First-principles data

[r2SCAN meta-GGA] CdHg2Zn2Se5 (space group R3m), +3.6% biaxial strain in the (0001) plane: a = 4.355 Å, c = 50.67 Å, density = 6.220 g/cm^3, ⟨d_NN⟩ = 2.570 Å, minimum first-shell distance around Se = 2.444 Å, longest Se–X distance (X = first-shell neighbor) = 2.680 Å
[r2SCAN meta-GGA] AuCs₄I₂Cl (space group P2/m): a = 9.134 Å, cell length b = 5.264 Å, c = 9.140 Å, density = 4.076 g/cm^3, ⟨d_NN⟩ = 3.657 Å, β angle of the conventional unit cell = 109.4 deg
[r2SCAN meta-GGA] ordered In₀.₅Ga₀.₅BN₂ (space group I-42m), at 3 GPa: a = 4.069 Å, c = 8.807 Å, density = 5.971 g/cm^3, ⟨d_NN⟩ = 1.743 Å, minimum first-shell distance around In = 2.059 Å, longest In–X distance (X = first-shell neighbor) = 2.059 Å
[HSE06+D3] C2H6Zn (space group P21/c), at 2 GPa: a = 3.725 Å, c = 7.067 Å, density = 2.082 g/cm^3, ⟨d_NN⟩ = 1.185 Å, minimum first-shell distance around Zn = 1.932 Å, longest Zn–X distance (X = first-shell neighbor) = 1.932 Å [experimental value: C2H6Zn (P21/c): a = 7.457 Å (single crystal, 150 K, single-crystal X-ray diffraction, on the paper's own axes)]
[r2SCAN meta-GGA] CsRbLiInH6 (space group P3m1), +0.8% biaxial strain in the (0001) plane: a = 6.256 Å, c = 5.132 Å, density = 3.304 g/cm^3, ⟨d_NN⟩ = 2.204 Å, minimum first-shell distance around Li = 2.052 Å, longest Li–X distance (X = first-shell neighbor) = 2.056 Å
[r2SCAN meta-GGA] ordered Ba₀.₅Ca₀.₅AuAg (space group P-3m1), at 4 GPa: a = 4.721 Å, c = 7.456 Å, density = 9.080 g/cm^3, ⟨d_NN⟩ = 2.916 Å, minimum first-shell distance around Ba = 3.475 Å, longest Ba–X distance (X = first-shell neighbor) = 3.728 Å
[r2SCAN meta-GGA] Al₄Rh₃Ru (space group P4/mmm): a = 2.981 Å, c = 11.89 Å, density = 8.141 g/cm^3, ⟨d_NN⟩ = 2.557 Å
[r2SCAN meta-GGA] ordered In₂Sb₀.₅P₀.₅Bi (space group I-4), +2% biaxial strain in the (001) plane: a = 6.628 Å, c = 12.62 Å, density = 6.172 g/cm^3, ⟨d_NN⟩ = 2.720 Å, minimum first-shell distance around Sb = 2.846 Å, longest Sb–X distance (X = first-shell neighbor) = 2.846 Å
[DFT (PBEsol)] IrBaGe (space group P4/nmm), +3% biaxial strain in the (001) plane: a = 4.306 Å, c = 8.266 Å, density = 8.714 g/cm^3, ⟨d_NN⟩ = 2.776 Å, minimum first-shell distance around Ge = 2.512 Å, longest Ge–X distance (X = first-shell neighbor) = 2.512 Å
[r2SCAN meta-GGA] LaK₂RbCl₆ (space group R3), +4.5% uniaxial strain along [0001]: a = 7.730 Å, density = 2.332 g/cm^3, ⟨d_NN⟩ = 2.915 Å, minimum first-shell distance around Cl = 2.808 Å, longest Cl–X distance (X = first-shell neighbor) = 3.244 Å, ⟨ε_⊥⟩ = -1.337 %
[r2SCAN meta-GGA] ZnAg₂GeTe₄ (space group I-42m): a = 6.149 Å, c = 12.96 Å, density = 5.858 g/cm^3, ⟨d_NN⟩ = 2.674 Å
[r2SCAN meta-GGA] ScCoAl5 (space group P4/mmm): a = 4.102 Å, c = 6.631 Å, density = 3.553 g/cm^3, ⟨d_NN⟩ = 2.554 Å
[r2SCAN meta-GGA] ordered KLiSe₀.₅Te₀.₅ (space group P4mm), +2.4% uniaxial strain along [110]: a = 4.721 Å, c = 7.427 Å, density = 2.996 g/cm^3, ⟨d_NN⟩ = 2.953 Å, minimum first-shell distance around Te = 2.826 Å, longest Te–X distance (X = first-shell neighbor) = 2.826 Å
[r2SCAN meta-GGA] SnInCuTe₃Se (space group P1): a = 6.018 Å, cell length b = 6.049 Å, c = 7.385 Å, density = 5.685 g/cm^3, ⟨d_NN⟩ = 2.561 Å
[r2SCAN meta-GGA] α-Ge₃N₄, -2.4% uniaxial strain along [11-20]: a = 8.213 Å, c = 5.971 Å, density = 5.302 g/cm^3, ⟨d_NN⟩ = 1.825 Å, minimum first-shell distance around Ge = 1.818 Å, longest Ge–X distance (X = first-shell neighbor) = 1.847 Å [experimental value: unstrained Ge3N4 (α, P31c): a = 8.196, c = 5.93 Å, density = 5.25 g/cm³]
[r2SCAN meta-GGA] FrAgCu2Se2 (space group C2/m), -1% biaxial strain in the (010) plane: a = 9.832 Å, cell length b = 5.382 Å, c = 7.210 Å, density = 5.363 g/cm^3, ⟨d_NN⟩ = 2.552 Å, minimum first-shell distance around Se = 2.277 Å
[HSE06+D3] N (space group C222₁) (remark: doubtful: two programs disagree under rVV10): a = 4.113 Å, c = 6.593 Å, minimum first-shell distance around N = 1.102 Å, longest N–X distance (X = first-shell neighbor) = 1.102 Å
[r2SCAN meta-GGA] chalcopyrite ZnGeAs2 (space group I-42d): a = 5.673 Å, c = 11.20 Å, density = 5.304 g/cm^3, ⟨d_NN⟩ = 2.444 Å, minimum first-shell distance around Ge = 2.443 Å, longest Ge–X distance (X = first-shell neighbor) = 2.443 Å [experimental value: a = 5.67 Å (chalcopyrite, X-ray diffraction), density = 5.327 g/cm³ (chalcopyrite, X-ray)]
[r2SCAN meta-GGA] TiSi (space group Fm-3m): a = 5.089 Å, density = 3.828 g/cm^3, ⟨d_NN⟩ = 2.544 Å, mean bond length at the Si site for 6-fold coordination = 2.544 Å [experimental value: TiSi (Pnma): density = 4.21 g/cm³ (X-ray)]
[r2SCAN meta-GGA] ordered In₀.₂₅Ga₀.₇₅P₀.₅Sb₀.₅ (space group P3m1), +3% biaxial strain in the (0001) plane: a = 4.293 Å, c = 13.60 Å, density = 4.815 g/cm^3, ⟨d_NN⟩ = 2.548 Å, minimum first-shell distance around In = 2.578 Å, longest In–X distance (X = first-shell neighbor) = 2.610 Å
[r2SCAN meta-GGA] GaN (space group P4₂/mnm), at 4 GPa: a = 5.433 Å, c = 3.174 Å, density = 5.935 g/cm^3, ⟨d_NN⟩ = 1.907 Å, minimum first-shell distance around Ga = 1.907 Å, longest Ga–X distance (X = first-shell neighbor) = 1.970 Å [experimental value: GaN (P63mc) at ambient pressure: density = 6.095 g/cm³]
[HSE06 hybrid DFT] ordered In₀.₈Al₀.₂P₀.₆Sb₀.₄ (space group Imm2), at 6 GPa: a = 4.167 Å, cell length b = 4.196 Å, c = 29.49 Å, density = 5.298 g/cm^3, ⟨d_NN⟩ = 2.529 Å, minimum first-shell distance around Sb = 2.573 Å
[r2SCAN meta-GGA] Zn₂AgCuRb₂Se₄ (space group C2/m): a = 13.96 Å, cell length b = 6.053 Å, c = 6.372 Å, density = 4.870 g/cm^3, ⟨d_NN⟩ = 2.635 Å, β angle of the conventional unit cell = 91.48 deg
[r2SCAN meta-GGA] BaAgGa3 (space group I4mm), +2.4% biaxial strain in the (001) plane: a = 4.646 Å, c = 10.93 Å, density = 6.400 g/cm^3, ⟨d_NN⟩ = 2.856 Å, minimum first-shell distance around Ag = 2.686 Å, longest Ag–X distance (X = first-shell neighbor) = 2.692 Å
[HSE06 hybrid DFT] CoSrO₆I (space group P312): a = 4.999 Å, c = 5.456 Å, density = 5.196 g/cm^3, ⟨d_NN⟩ = 1.950 Å
[r2SCAN meta-GGA] Ag₂Au₃ (space group C2/m), at 4 GPa: a = 9.540 Å, cell length b = 2.883 Å, c = 7.062 Å, density = 15.82 g/cm^3, ⟨d_NN⟩ = 2.871 Å, minimum first-shell distance around Ag = 2.870 Å
[HSE06 hybrid DFT] GaCdSbSe (space group R3m), -1% biaxial strain in the (0001) plane: a = 4.291 Å, c = 21.47 Å, density = 5.569 g/cm^3, ⟨d_NN⟩ = 2.560 Å, minimum first-shell distance around Sb = 2.628 Å, longest Sb–X distance (X = first-shell neighbor) = 2.793 Å
[DFT (PBEsol)] AlSnCsF₆ (space group P1): a = 5.517 Å, cell length b = 5.574 Å, c = 5.850 Å, density = 4.115 g/cm^3, ⟨d_NN⟩ = 1.992 Å
[r2SCAN meta-GGA] Ag2Al2SSe3 (space group C2), +2.4% uniaxial strain along [100]: a = 12.52 Å, cell length b = 5.911 Å, c = 5.852 Å, density = 4.696 g/cm^3, ⟨d_NN⟩ = 2.390 Å, minimum first-shell distance around S = 2.280 Å
[rVV10] Bi₂SnSe₂Te₂ (space group R3m), +0.8% biaxial strain in the (0001) plane: a = 4.418 Å, c = 40.78 Å, density = 6.864 g/cm^3, ⟨d_NN⟩ = 3.018 Å, minimum first-shell distance around Bi = 2.937 Å, longest Bi–X distance (X = first-shell neighbor) = 3.265 Å
[r2SCAN meta-GGA] ordered BeS₀.₅Se₀.₅ (space group P-4m2), at 4.5 GPa: a = 3.496 Å, c = 4.939 Å, density = 3.550 g/cm^3, ⟨d_NN⟩ = 2.121 Å, minimum first-shell distance around Be = 2.102 Å, longest Be–X distance (X = first-shell neighbor) = 2.180 Å
[r2SCAN meta-GGA] ScAsS (space group P4/nmm): a = 3.675 Å, c = 8.077 Å, density = 4.626 g/cm^3, ⟨d_NN⟩ = 2.651 Å